First-principles data

Experiment gives MoS2 (R3m) at ambient pressure a volume of 17.73 Å³/atom (diffraction). With rev-vdW-DF2, we obtain for 3R-molybdenum disulfide (P = 4 GPa) an average volume per atom of 16.7 Å^3/atom. Measurements on unstrained ZnCO3 (R-3c) find a volume of 9.39 Å³/atom (diffraction). With DFT (PBEsol), we obtain for smithsonite (zinc carbonate) in #167 (biaxial ε$_{∥}$ = -3%, (11$\bar{2}$0) plane) an average volume per atom of 9.0 Å^3/atom.